Y4As3S (space group Cmmm); PBEsol; cell volume per atom: 23 Å³/atom
ordered Sn0.625Si0.375 (space group Amm2); WC (remark: doubtful: it includes the strain energy of another functional's geometry); formation enthalpy: 0.1 eV per atom
ZnAgPO4 (space group I-4), (001) in-plane biaxial strain of -0.8%; SevenNet-0 (machine-learned potential); cell volume per atom: 15 Å³/atom; vs measured: unstrained ZnAgPO4 (P21/c): volume 14.08 Å³/atom (296 K, diffraction)
ordered In0.2Al0.8Sb (space group I-4m2); HSE06; formation enthalpy: -0.3 eV per atom
IrLaSb (space group P6_3/mmc), using the LaNiSb cell parameters; r²SCAN; mean nearest-neighbour (NN) spacing: 2.798 angstrom; average Ir-site bond length (3 nearest neighbors): 2.539 angstrom
Rh3CuLi2S6 (space group R-3); r²SCAN; average electron effective mass: 0.37 m_0
AlIn2BN4 (space group I-4); DD-RSH-CAM; calculated band gap: 2.7 eV
BaCdF4 (space group Cmc21); r²SCAN+D3(BJ)-ATM; mean high-frequency relative permittivity: 2.375; n_avg (long-wavelength limit, mean over directions): 1.541
Hf3ZrN4 (space group P4/mmm); MACE-MPA-0 (machine-learned potential); incompressibility: 274 GPa
ordered CuAlSe0.5S0.5Te (space group C2); SCAN (remark: doubtful: it includes the strain energy of another functional's geometry); enthalpy of mixing ΔH_mix from the I212121 end members CuAlSTe and CuAlSeTe: -1.862 meV per atom
Sn2O3 (space group P2_1/c); r²SCAN; static εr: 17
BiNiRbF6 (space group P3); PBEsol; magnetization M: 0.2 μB per atom
AuSe2 (space group P6_3/mmc); SCAN+rVV10; density of states N(E) averaged over approximately EF ± 0.2 eV: 0.550 states/eV per atom
SnInCu2Au2 (space group I4mm); MACE-MPA-0 (machine-learned potential); VRH shear modulus G: 20.49 GPa; E_Hill: 56.66 GPa; C11: 99.64 GPa; C12: 62.09 GPa; C13: 71.60 GPa; C33: 121.9 GPa
InYSe3 (space group P2_1/m); PBEsol; a-axis lattice constant: 7.226 angstrom; lattice parameter b: 4.133 angstrom; c lattice constant: 10.22 angstrom; ρ_calc: 4.973 g cm⁻³; mean nearest-neighbour (NN) spacing: 2.656 angstrom; β angle of the conventional unit cell: 105.4 degrees
LuLaS2 (space group R-3m); PBEsol; lowest optical phonon frequency at Γ (imaginary shown as negative): 99.33 cm-1; ab-plane electron-phonon resistivity at 300 K: 14.38 micro-ohm cm; c-axis ρe-ph at 300 K: 15.08 micro-ohm cm; electron-phonon coupling constant λ: 0.327; electronic mean free path ℓ at 300 K: 9.355 nm
27R-SiC (space group R3m), +1.5% uniaxial strain along [1-100]; MACE-MPA-0 (machine-learned potential); cell volume per atom: 11 Å³/atom; vs measured: unstrained SiC (27-layer polytype, R3m): volume 10.34 Å³/atom (diffraction)
InAuTe4 (space group C2/m), (001) in-plane biaxial strain of +1.5%; PBEsol; cell volume per atom: 28 Å³/atom
Al2Mg2O5 (space group Ima2); SevenNet-l3i5 (machine-learned potential) (remark: without LO-TO splitting); top zone-centre optical mode: 813 cm-1
PbNa2GeSe4 (space group Cm), (010) in-plane biaxial strain of +0.75%; SevenNet-l3i5 (machine-learned potential); lowest optical phonon frequency at Γ (imaginary shown as negative): 39.37 cm-1
ordered AgIn0.5Ga0.5O2 (space group R-3m), superlattice with 1/1 periodicity; mBEEF (remark: doubtful: it includes the strain energy of another functional's geometry); formation enthalpy: -1.3 eV per atom
AlIrY (space group P-62m); r²SCAN; formation enthalpy: -1.0 eV per atom
CuWTi (space group P4/nmm); PET-MAD-S 1.6 (machine-learned potential); lowest optical phonon frequency at Γ (imaginary shown as negative): 103.1 cm-1
anatase TiO2 (space group I4_1/amd); r²SCAN; a-axis lattice constant: 3.778 angstrom; c lattice constant: 9.584 angstrom; ρ_calc: 3.878 g cm⁻³; mean nearest-neighbour (NN) spacing: 1.933 angstrom; vs measured: a = 3.789, c = 9.537 Å (anatase), density 3.9 g/cm³ (anatase, theoretical density)
Hf3Si4C7 (space group R3m); optB88-vdW; calculated band gap: 1.0 eV
BaLiP (space group P6_3/mmc); HSE06; formation enthalpy: -1.0 eV per atom
ordered Ba0.5Sr0.5O2 (space group Cmmm), (100) in-plane biaxial strain of +1%; r²SCAN; cell volume per atom: 16 Å³/atom
BiPtTe (space group Pmn2_1), uniaxial strain ε = +1.6% along [001]; PET-OMAD-S (machine-learned potential); strain energy: 1.377 meV per atom; uniaxial stress σ (positive in tension): 1.130 GPa
SrOs2O6 (space group P-31m), +1% biaxial strain in the (0001) plane; LDA (remark: without LO-TO splitting); top zone-centre optical mode: 684 cm-1
Cu4Y4O4SSe3 (space group P4mm); DD-RSH-CAM+SOC; calculated minimum direct energy gap: 3.140 eV
ScAgSSe (space group Cm); PBEsol; hole effective mass mh* harmonically averaged over directions: 0.270 m_0; VRH shear modulus G: 21.74 GPa; E_Hill: 59.22 GPa; Poisson's ratio (Voigt–Reuss–Hill average): 0.362; longitudinal acoustic velocity (polycrystalline average): 4.264 km/s
Ru5MoSi4 (space group P4/mmm); optB88-vdW (remark: doubtful); density of states N(E) averaged over approximately EF ± 0.2 eV: 0.285 states/eV per atom